Mg₇Se₂Te₅ (R3m), +3.6% shear deformation between [11-20] and [0001]
functional: HSE06
calculated E_gap: 2.67 eV

Ti₂VSi₂ (P4/mbm), uniaxial strain ε = -1% along [110]
functional: HISS
calculated E_gap: 0.00 eV

ordered GaAs₀.₈₇₅Sb₀.₁₂₅ (P-4m2)
functional: r2SCANh
calculated E_gap: 1.16 eV

Ag2HgSiO4 (I-42m)
functional: N12
calculated E_gap: 0.00 eV

FeP₂ (I4/mcm)
functional: HSE06
calculated E_gap: 0.00 eV
measured: FeP2 (Pnnm): band gap = 0.37 eV

LuCo₂ (I4₁/amd)
functional: HISS
calculated E_gap: 0.00 eV
measured: LuCo2 (Fd-3m): band gap = 0 eV (a metal, no gap)

LaGaSe₂ (P2₁), +2% biaxial strain parallel to (001)
functional: r2SCAN
calculated E_gap: 0.95 eV

Al₂S₃ (C2/m)
functional: LDA
calculated E_gap: 1.55 eV
measured: Al2S3 (wurtzite): band gap = 4.1 eV (298 K)

B4PAsSb2 (Pmm2)
functional: HSE06
calculated E_gap: 0.86 eV

MgTe (P4₂/mnm), under 4 GPa
functional: B1WC
calculated E_gap: 1.26 eV
measured: MgTe (phase not stated) at ambient pressure: band gap = 3.6 eV

kotulskite (PdTe) (P6₃/mmc), uniaxially strained by +2.4% along [1-100], zero transverse strain
functional: v2-sregTM
calculated E_gap: 0.00 eV
measured: unstrained PdTe (NiAs type, P63/mmc): band gap = 0 eV (a metal, no gap)

InGa₃P₃As (Amm2)
functional: DD-r2SCANH
calculated E_gap: 1.85 eV

Ta₂Nb₃V (R-3m)
functional: HSE06
calculated E_gap: 0.00 eV

Y4ZnAl3 (P4/mmm)
functional: HSE06
calculated E_gap: 0.00 eV

CoPdGe₄ (R-3m), -1% biaxial strain parallel to (0001)
functional: HSE06
calculated E_gap: 0.00 eV

SbSeCl (C2/m), +1% biaxial strain parallel to (100)
functional: HSE06+D3
calculated E_gap: 1.49 eV